* NaHgAs (Fddd): r2SCAN+rVV10 abs(CQ) for Hg 681 MHz, highest NQR transition frequency for Hg 344 MHz
* La2Pd3AuSi4 (P-4m2): r2SCAN abs(CQ) for Au 110 MHz, highest NQR transition frequency for Au 54.9 MHz
* Mn3WO6 (R3): r2SCAN+U r.m.s. amplitude of thermal vibration of Mn along the c-axis at T = 298 K 0.094 Å, u_rms of Mn perpendicular to c at 298 K 0.080 Å, r.m.s. amplitude of thermal vibration of W along the c-axis at T = 298 K 0.064 Å, u_rms of W perpendicular to c at 298 K 0.064 Å, r.m.s. amplitude of thermal vibration of O along the c-axis at T = 298 K 0.090 Å, u_rms of O perpendicular to c at 298 K 0.083 Å
* NaGeTaO5 (C2/c): r2SCAN root-mean-square displacement of tantalum atoms along a at 298 K 0.072 Å, root mean square displacement (RMSD) of Ta along the crystallographic b axis at 298 K 0.069 Å, r.m.s. amplitude of thermal vibration of Ta along the c-axis at T = 298 K 0.069 Å, root-mean-square displacement of oxygen atoms along a at 298 K 0.092 Å, root mean square displacement (RMSD) of O along the crystallographic b axis at 298 K 0.090 Å, r.m.s. amplitude of thermal vibration of O along the c-axis at T = 298 K 0.095 Å
* Cu3Ni4ZrO12 (Im-3): r2SCAN+U Ranganathan–Ostoja-Starzewski anisotropy index 0.03
* C2H3K2O5P (P21/c), at a temperature of 300 K: r2SCAN+rVV10 κL,c 0.88 W/mK
* V5Au (Cmmm): r2SCAN with spin–orbit coupling magnetic anisotropy constant K 0.31 MJ/m³, MAE 0.055 meV per magnetic atom
* Mg2Au2In (P4/mbm): r2SCAN abs(CQ) for Au 135 MHz, highest NQR transition frequency for Au 74.8 MHz
* KLi6PtO6 (R-3m): r2SCAN spin-wave stiffness coefficient 358 meV Å², micromagnetic exchange stiffness 1.0 pJ/m
* PdPt2Sn4 (R-3m): r2SCAN platinum electric field gradient (Vzz) -7.32 ×10²¹ V/m², quadrupole asymmetry parameter for platinum 0.00
* TaIr2Zn (I4/mmm): r2SCAN abs(CQ) for Ir 216 MHz, highest NQR transition frequency for Ir 108 MHz
* SrHfSi3O9 (P-6c2), Gd at the Sr position: r2SCAN with HSE06 band edges classical barrier for nonradiative hole capture in charge state 0 5.49 eV
* Pt2CdZn (P4/mmm): r2SCAN platinum electric field gradient (Vzz) 14.9 ×10²¹ V/m², quadrupole asymmetry parameter for platinum 0.00
* BiGa3(BO3)4 (R32): r2SCAN hole-polaron mass m_pol 8.0 m₀
* Sn2Sb2Te5 (P-3m1), hole carriers: r2SCAN with spin–orbit coupling (remark: The undoped crystal's own electrons and holes change the coefficient by 10 μV/K or more up to 10¹⁹ per cm³ at 300 K, up to 10²⁰ at 600 K and up to 10²⁰ at 900 K, and the second set's often at heavier doping and lower temperature too. Those values hang on the overlap, and on giving electrons and holes the same relaxation time. r2SCAN can close a real gap) (PF/τ)_max (600 K, abs(S) ≥ 100 μV/K) 24 ×10¹⁰ W/(m K² s)
* ilmenite-type LiNbO3 (R-3), Ho on Li's site, in the growth that favours it most: r2SCAN with HSE06 band edges (remark: further charges may be stable) defect formation energy at the valence band maximum (q = 0) 1.90 eV
* SrThBr6 (Pmma), conduction electrons: HSE06 with spin–orbit coupling Seebeck coefficient S at T = 300 K and doping concentration 1e+20 cm⁻³ -185 uV/K, Seebeck coefficient S at T = 300 K and doping concentration 1e+21 cm⁻³ -28 uV/K
* α-Na3PO4, at a temperature of 300 K: r2SCAN frequency below which phonons contribute 50% of κL 73 cm-1, frequency below which phonons contribute 90% of κL 241 cm-1
* HfTi2IrAu2Al3 (Amm2), gold-197 Mössbauer spectra: r2SCAN Mössbauer quadrupole splitting of gold -1.09 mm/s, gold electric field gradient (Vzz) -9.26 ×10²¹ V/m², quadrupole asymmetry parameter for gold 0.84
* fergusonite LaNbO4 (C2/c), La on Nb's site, in the growth that favours it most: r2SCAN with HSE06 band edges defect formation energy at the valence band maximum (q = -1) 4.54 eV, defect formation energy at the valence band maximum (q = -2) 5.89 eV
* Sc8MgIr2 (C2/m), 193Ir Mössbauer spectrum: r2SCAN Mössbauer quadrupole splitting of iridium -4.82 mm/s, iridium electric field gradient (Vzz) -31.2 ×10²¹ V/m², quadrupole asymmetry parameter for iridium 0.07
* Rb4KCe3Se8 (R-3m): HSE06 calculated energy gap 1.49 eV
* Hf4FeCo3 (I4/mmm): r2SCAN with spin–orbit coupling magnetic anisotropy constant K -0.11 MJ/m³, MAE -0.022 meV per magnetic atom
* BaSrMgPd (R3m): r2SCAN+rVV10 net magnetization 0.00 μB per atom
* LaAuIn3 (I4mm): r2SCAN gold electric field gradient (Vzz) -4.71 ×10²¹ V/m², quadrupole asymmetry parameter for gold 0.00
* CuMnGeS4 (Imma): r2SCAN with spin–orbit coupling magnetic anisotropy constant K 0.040 MJ/m³, MAE 0.031 meV per magnetic atom, anisotropy field 0.31 T, hardness parameter κ 0.69, theoretical (BH)_max 21 kJ/m³
* hcp Dy (P63/mmc): r2SCAN+D4 volume per atom 32.0 Å3/atom; vs measured: volume = 31.52 Å³/atom (diffraction)
* ordered Sr3Ga0.5Al0.5 (I4/mmm): r2SCAN net magnetization 0.00 μB per atom
* U2N2Te (I4/mmm): r2SCAN saturation magnetization 0.48 T, DOS spin polarization at EF 100 %
* ZrRhAu2 (I4/mmm), gold-197 Mössbauer spectra: r2SCAN Mössbauer quadrupole splitting of gold -0.74 mm/s, gold electric field gradient (Vzz) -6.98 ×10²¹ V/m², quadrupole asymmetry parameter for gold 0.00
* Rb2CoPdO4 (Amm2): r2SCAN with spin–orbit coupling Co orbital moment for magnetization along the c axis 0.077 μ_B, Co orbital moment for magnetization along the b axis 0.024 μ_B
* BaHgPdF6 (C2): r2SCAN mercury electric field gradient (Vzz) -34.3 ×10²¹ V/m², quadrupole asymmetry parameter for mercury 0.22